Computed values

| Compound | Symmetry | System | Theory | Remark | Calculated band-gap energy [eV] | measured |
|---|---|---|---|---|---|---|
| LuSbO3 | #148 | - | r²SCAN | - | 3.4 | - |
| Sn2Si6C7Ge | #156 | +1.6% isotropic strain within the (0001) plane | GGA-PBE | - | 0.0 | - |
| yuanjiangite (AuSn) | - | - | LDA (VWN)+SOC | - | 0.0 | band gap = 0 eV (B8_1, a metal, no gap) |
| HfSi2N4 | #6 | - | PBE0@PBE | - | 4.5 | - |
| tungsten vanadium oxide (WVO4) | #65 | -1% isotropic strain within the (001) plane | DFT-LDA | - | 0.0 | - |
| InCrO3 | Pna21 | +2.4% biaxial strain in the (100) plane | PW91 | - | 0.6 | - |
| ZrSSe | - | sheet | HSE | - | 1.5 | - |
| tungsten germanide (W5Ge3) | #140 | - | DFT-LDA | - | 0.0 | - |
| cubic Hf3N4 | #220 | -2% isotropic strain within the (111) plane | GGA-PBE | - | 1.1 | unstrained Hf3N4 (I-43d): band gap = 2.05 eV (soft X-ray absorption and emission spectroscopy) |
| orthorhombic KNbO3 | - | - | GW (G0W0 from LDA) | - | 3.7 | - |
| magnesium nickel phosphide (Mg2Ni3P) | #166 | +1.5% uniaxial deformation along [0001] | GGA-PBE | - | 0.0 | - |
| BiSb3Se4Te2 | Pm | +2.4% biaxial strain in the (001) plane | HSE06@PBE | - | 0.6 | - |
| Cd2Sb2Te5 | P-3m1 | +0.75% uniaxial strain along [11-20] | HSE | doubtful: the step to a band edge, which was taken from another method's bands, may not hold here | 0.0 | - |
| calcium beryllium arsenide (CaBe2As2) | #164 | +2% uniaxial deformation along [0001] | GW (G0W0 from PBEsol) | - | 1.4 | - |
| WMoS2Se2 | #8 | - | rVV10 | - | 0.7 | WMoS2Se2 (alloy, P63/mmc): optical gap = 1.74 eV (nanostructure, UV-Vis absorbance) |
| ordered Hf0.5Ti0.5B | #26 | +1% uniaxial deformation along [100] | GGA-PBEsol | - | 0.0 | - |